Computed values

## Ta2NbC3 (space group Immm), (001) surface plane, 9.5 Å film
RPBE results
density of states within about 0.2 eV of the Fermi energy: 0.378 states/eV per atom

## GeHfSn2Si2N8 (space group Pm)
DFT-PBE results
electron effective mass m*: 0.25 m_e

## CoAuCuIn (space group F-43m), (110) surface, 4.3 Å film
DFT (LDA) results
mean nearest-neighbour (NN) spacing: 2.537 Å
film thickness (nucleus to nucleus): 2.825 Å
minimum distance between any two atoms: 2.486 Å

## CuPt (space group P4/mmm), (110) surface plane, 7.8 Å film
DFT-PBE results
mean nearest-neighbour (NN) spacing: 2.641 Å
film thickness (nucleus to nucleus): 5.812 Å
minimum distance between any two atoms: 2.625 Å

## Al2Ga6Te3Se3S2 (space group Pm)
PBE+D3(BJ) results
cell volume per atom: 26 Å^3/atom

## TiNiGe (space group Pnma)
DFT-PBE results
cell volume per atom: 14 Å^3/atom

## MgPbO2 (space group P4mm), freestanding sheet, 4 layers
rev-vdW-DF2 results
remark: doubtful
VBM depth below vacuum: 4.4 eV

## Ti4Al3Si4Ge (space group C2)
DFT-r2SCAN results
average distance from Ge to its 10 nearest neighbors: 2.747 Å
average distance from Al to its 10 nearest neighbors: 2.739 Å

## WSe2 (space group P63/mmc), neutral Se-on-W antisite, under -1.2% of biaxial strain in the (0001) plane, 24-atom cell
DFT (LDA) results
highest spin magnetic moment among all atomic sites: 0.000 μB

## Sn2SiGeO8 (space group P1)
DFT (LDA) results
formation energy: -1.9 eV atom⁻¹

## YAlN2 (space group P3m1), (11-20) surface plane, 5.2 Å film
DFT-PBEsol results
mean nearest-neighbour (NN) spacing: 1.972 Å
film thickness (nucleus to nucleus): 3.898 Å
minimum distance between any two atoms: 1.806 Å

## Ba2LiInO4 (space group P4/mmm), substitutional lanthanum on the barium site (La_Ba), 12.5% La
DFT-PBEsol results
theoretical width of the largest electronic gap close to E_F: 1.269 eV
theoretical energy gap between occupied and unoccupied states: 0.000 eV

## TiWCr2C2 (space group P4mm)
DFT-PBEsol results
lowest Γ-point phonon frequency excluding acoustic modes (imaginary reported as negative): 144.6 cm⁻¹

## NaTlIn2C2 (space group P-6m2), substitutional lead on the thallium site (Pb_Tl), 1 in 4
DFT-PBEsol results
energy of substitution: 0.3 eV

## β-silicon nitride, (0001) surface plane, 5.8 Å film
PBE+D3 results
remark: doubtful: it includes the strain energy of another functional's geometry
surface energy per unit area: 2.8 J m⁻²
experiment: Si3N4 (phase not stated): mean surface energy = 1.8 J/m² (powder, clean, not oxidised)

## tetragonal lanthanum oxychloride, (100) surface plane, 4.1 Å film
DFT-PBE results
VBM depth below vacuum: 6.8 eV

## 4Hc-TaSe2 (space group P63mc), sheet, 4 layers
DFT (LDA) results
electron work function: 5.7 eV
experiment: TaSe2 (P63/mmc): work function = 5.5 eV (film, 4 layers, in-situ ultraviolet photoemission)

## WS2 (space group P63/mmc), sheet, 1 layer
MS2 results
VBM depth below vacuum: 5.8 eV
experiment: WS2 (R3m): ionisation energy = 5.74 eV (film, 1 layer)

## W3ZrS8 (space group P-6m2)
PBE+D3(BJ) results
unit-cell edge length a: 3.239 Å
c: 24.18 Å

## C (carbon) (space group Fmmm), freestanding sheet, 3 layers
r2SCAN+rVV10 results
remark: doubtful
cleavage energy: 0.4 J m⁻²

## NbS (niobium monosulfide) (space group P-3m1), neutral missing sulfur atom (v_S), 36-atom cell
DFT-PBEsol results
density of states within about 0.4 eV of the Fermi energy: 0.603 states/eV per atom

## Zn4Te3S (space group P-43m), neutral missing zinc atom (v_Zn), 32-atom cell, from the pure elements
DFT-PBE results
remark: doubtful: it includes the strain energy of another functional's geometry
formation energy E_f: 2.0 eV

## SnSiGe2 (space group P-4m2)
DFT-r2SCAN results
cell volume per atom: 25 Å^3/atom

## alpha-quartz silica (space group P3221), (0001) surface plane, 16.4 Å film
PW91 results
CBM depth below vacuum: 4.5 eV
experiment: SiO2 (phase not stated): electron affinity = 0.9 eV